Computed values

According to hybrid DFT (HSE06), Al2ZnGeAs4 (I-42m) has a calculated E_gap of 1.61 eV.

According to DFT (r2SCAN), Ti2GaGe2Sb (Cmcm) has a calculated E_gap of 0.00 eV.

According to hybrid DFT (HSE06), NbCuN2 (R-3m) has a calculated E_gap of 1.17 eV. In the lab, it shows an optical gap of 1.3 eV (optical absorption onset).

At the DFT-PBEsol level, Zr3Mg2N5 (I4/mmm) shows a calculated E_gap of 0.00 eV.